{"compound": "Mn2FePtNi2", "space_group": "P3m1", "method": "SCAN", "density of electronic states g(E) within roughly 0.2 eV on either side of the Fermi level [states/eV per atom]": 0.612, "spin polarization near the Fermi level [%]": -52.48, "maximum local spin moment [μ_B]": 3.811}
{"compound": "tetragonal YFeB", "space_group": "P4/nmm", "system": "+1% biaxial strain in the (001) plane", "method": "r2SCAN+rVV10", "remark": "doubtful: it relaxed to a cell whose proportions differ from the given one's by over 8%", "density of electronic states g(E) within roughly 0.2 eV on either side of the Fermi level [states/eV per atom]": 0.599, "spin polarization near the Fermi level [%]": -27.94, "maximum local spin moment [μ_B]": 1.791, "energy difference ΔE with respect to the unstrained lattice [meV per atom]": 1.739, "mean in-plane stress σ_∥ (positive = tensile) [GPa]": 1.957}
{"compound": "hexagonal scandium monoselenide", "space_group": "P63/mmc", "method": "PBEsol", "C13 [GPa]": 80.19, "C33 [GPa]": 153.5, "C44 [GPa]": 81.93, "ν_H": 0.263, "aggregate compressional wave velocity V_P [km/s]": 5.546, "polycrystalline transverse sound velocity [km/s]": 3.145}
{"compound": "Ca3NbN3", "space_group": "Cmcm", "method": "vdW-DF-cx", "formation energy [eV/atom]": -1.39}
{"compound": "MoPt2", "space_group": "Immm", "system": "-2% biaxial strain in the (010) plane", "method": "HSE06", "atomic volume [Å3/atom]": 14.6, "experimental value": "unstrained MoPt2 (Immm): volume = 14.77 Å³/atom (diffraction)"}
{"compound": "trigonal Sr3Al3Ge2TaO14", "space_group": "P321", "system": "on the lattice of Sr3Ga3Ge2TaO14", "method": "HSE06", "calculated band gap [eV]": 5.70}
{"compound": "rhombohedral Cr3NiSi4", "space_group": "R3", "method": "rMS-RPBEl", "remark": "doubtful: it includes the strain energy of another functional's geometry", "formation energy [eV/atom]": -0.24}
{"compound": "tetragonal HfZrTi2Fe2Ru2", "space_group": "P-4m2", "method": "r²SCAN", "calculated band gap [eV]": 0.00}
{"compound": "triclinic C32H34N2O2S2", "space_group": "P-1", "method": "r2SCAN+D3(BJ)", "remark": "doubtful", "lattice constant b [Å]": 8.204, "unit-cell parameter c [Å]": 15.86, "experimental value": "a = 5.055, b = 8.317, c = 16.473 Å (single crystal, 173 K, single-crystal X-ray diffraction, on the paper's own axes)"}
{"compound": "rhombohedral BePb3S4", "space_group": "R-3m", "method": "BEEF-vdW", "remark": "doubtful: it includes the strain energy of another functional's geometry", "formation energy [eV/atom]": -0.44}
{"compound": "Sn3Pt2Se10", "space_group": "P-3m1", "method": "r2SCAN+D3(BJ)", "unit cell dimension a [Å]": 3.785, "unit-cell parameter c [Å]": 29.05, "density [g/cm^3]": 7.079, "average distance from each atom to its closest neighbor [Å]": 2.631, "distance from tin to the closest atom in its first coordination shell [Å]": 2.700, "maximum distance from Sn to its first-shell neighbors [Å]": 2.705}
{"compound": "O1-nickel dioxide", "system": "started as C2/m", "method": "rev-vdW-DF2", "atomic volume [Å3/atom]": 9.8}
{"compound": "tetragonal PdSn3P4", "space_group": "I-42m", "method": "PBEsol+DMFT", "maximum PM-phase persistent d-shell moment [μ_B]": 0.000, "largest instantaneous d-shell magnetic moment [μ_B]": 0.713, "quasiparticle mass enhancement": 1.012}
{"compound": "hexagonal Zr3PtNiAgAl3", "space_group": "P-6", "method": "HSE06", "atomic volume [Å3/atom]": 17.4}
{"compound": "SeO3", "space_group": "P-421c", "system": "at 4 GPa", "method": "r2SCAN+D3(BJ)", "CBM effective mass [m₀]": 0.55}
{"compound": "tetragonal ScGeTaO6", "space_group": "P42nm", "method": "SevenNet-0 (machine-learned potential)", "formation energy [eV/atom]": -2.67}